Simulation summary

3C-SiC in F-43m, -1% (111) biaxial strain
functional: GW (G0W0@PBE)
calculated direct band gap: 5.544 eV
lab value: unstrained SiC (3C, F-43m): smallest direct gap 5.8 eV (X5v-X1c critical point transition, assigned with band calculation, reflectivity)

HfSrO3 in Pm-3m, at 20 GPa
functional: GW (G0W0@PBE)
calculated direct band gap: 5.948 eV
lab value: HfSrO3 (Pnma): band gap 6.1 eV (film, spectroscopic ellipsometry)

Sn4S2SeTe in Pm, +1% biaxial strain in the (100) plane, other dimensions held
functional: PBE0@PBE
calculated direct band gap: 1.815 eV

SnSi3C4 in Amm2, -1.6% uniaxial strain along [100]
functional: GFN1-xTB (tight binding)
calculated direct band gap: 1.748 eV

Zn2Cd2SeSTe2 in P3m1
functional: WC
calculated direct band gap: 0.593 eV

GaS, sheet, +2.4% in-plane biaxial strain
functional: PBE0
calculated direct band gap: 3.342 eV

PtSnS4 in C2/m, +1.5% (001) biaxial strain
functional: HSE06@PBE
calculated direct band gap: 1.905 eV

TiZrSr2O6 in P4mm
functional: HSE06
calculated direct band gap: 4.181 eV